Calculated properties

VLiSe2 in R3m, No. 160, Mg(V), substituted fraction x = 1/7 / MS-B86bl (remark: doubtful: it includes the strain energy of another functional's geometry) / ΔE_sub -1.1 eV
NbTaAsP in P1, No. 1, Ge(P) (next to 2 Nb and 4 Ta), substituted fraction x = 1/12 / HSE / theoretical energy of the lowest unoccupied state relative to the highest occupied state 0.000 eV
SnSb2Te4 in R-3m, substitutional Re impurity at the Sn site, substitution level 1/4 / r²SCANh / total spin moment m_s of the cell 1 μB / maximum local spin moment 0.623 μB
Ag2TeS2Se in Cmc2_1, No. 36, P(Se), substituted fraction x = 1/4 / r²SCAN+D4 / theoretical largest energy gap near the Fermi level 0.823 eV / theoretical energy of the lowest unoccupied state relative to the highest occupied state 0.000 eV
SrGeF6 in R-3m, (11-20) surface, 3.6 Å film / BEEF-vdW (remark: doubtful: it includes the strain energy of another functional's geometry) / surface formation energy 0.3 J/m²
(100)-oriented Cu3Pd8 surface in C2/m, No. 12, film 8.3 angstroms in thickness / HSE (remark: doubtful: it includes the strain energy of another functional's geometry) / surface formation energy 1.6 J/m²
Pd2PtMn in P4/mmm, No. 123, Cr(Mn), substituted fraction x = 1/8 / r²SCAN / unit cell dimension a 3.903 Å / c-axis length 3.900 Å / average nearest-neighbor distance at the 12-coordinate dopant site 2.755 Å / change in cell volume per atom -0.057 %
orthorhombic ZnGeN2 in Pna21, (010) surface, 6.4 Å film / vdW-DF-cx / theoretical bandgap energy 1.7 eV [measured: bulk ZnGeN2 (Pna21): band gap 3.42 eV (powder)]
Mg2Cd4S4TeSe in Cm / MACE-MPA-0 (machine-learned potential) / Voigt–Reuss–Hill shear modulus 14.35 GPa / isotropic Young's modulus in the Voigt–Reuss–Hill (VRH) scheme 38.97 GPa / maximum zone-centre vibrational frequency of the computational cell 290.4 cm^-1 / energy relative to the composition-weighted average of MgCd2S2Te and MgCd2S2Se in their P3m1 forms 4.895 meV atom⁻¹ / VRH Poisson's ratio 0.357 / isotropic aggregate V_P 3.933 km/s
Ga2AlB3N6 in P31m, No. 157 / HSE06@PBE / theoretical bandgap energy 5.1 eV
Pd4Ag in Immm, (001) surface, 13.8 Å film / N12 (remark: doubtful: it includes the strain energy of another functional's geometry) / surface formation energy 1.8 J/m²
Pt2Ti2GeSi in R3m, No. 160 / HISS / theoretical largest energy gap near the Fermi level 1.825 eV / theoretical energy of the lowest unoccupied state relative to the highest occupied state 1.825 eV / Voigt–Reuss–Hill shear modulus 82.34 GPa / isotropic Young's modulus in the Voigt–Reuss–Hill (VRH) scheme 215.8 GPa / elastic stiffness c11 315.0 GPa / elastic stiffness c12 136.2 GPa
MgCa2BaSi2O8 in P-3, No. 147 / GGA-PBEsol / atomic volume 12 Å³/atom [measured: volume 12.38 Å³/atom (diffraction)]
(010)-oriented SnTa5 surface in Cmmm, No. 65, film 13.7 angstroms in thickness / GGA-PBEsol / density of electronic states g(E) within roughly 0.2 eV on either side of the Fermi level 0.969 states/eV per atom
Y6TaNbO14 in C2/m, neutral O vacancy (site 4 of 5), 44-atom cell / PBEsol+DMFT / largest lasting magnetic moment of any d shell in the paramagnetic regime 0.784 μB / largest instantaneous d-shell magnetic moment 1.492 μB
Al3NP2 in P-4m2, No. 115, Te(P) (site 3 of 3), substituted fraction x = 1/16 / MS2 (remark: doubtful) / total spin moment m_s of the cell 0.090 μB / maximum local spin moment 0.001 μB
(100)-oriented Al4GaPSb4 surface in Imm2, No. 44, film 8.5 angstroms in thickness / HISS / ionisation energy 5.7 eV
TaW2Mo2 in R-3m, (0001) surface, 13.7 Å film / GGA-PBEsol / work function 4.1 eV
Sc2Al4As5Se in C2 / AM05 / density of electronic states g(E) within roughly 0.4 eV on either side of the Fermi level 0.212 states/eV per atom
(100)-oriented ferrous sulfate surface in Pmn2_1, No. 31, film 11.9 angstroms in thickness / GAM (remark: not the ground state) / theoretical bandgap energy 0.2 eV
Ag2AlTe3 in Cc, (010) surface, 13.3 Å film / DFT-LDA / work function 5.5 eV
(010)-oriented Ga2Zn3Ag3 surface in C2/m, No. 12, film 5.1 angstroms in thickness / r²SCAN / surface formation energy 0.9 J/m²
RhBiSe in P213, (001) surface, 12.6 Å film / r²SCAN / ionisation energy 4.7 eV
CrCu3Se4 in P-43m, Fe substituting for Cr, 1 in 4 / HSE / total spin moment m_s of the cell 6 μB / maximum local spin moment 3.520 μB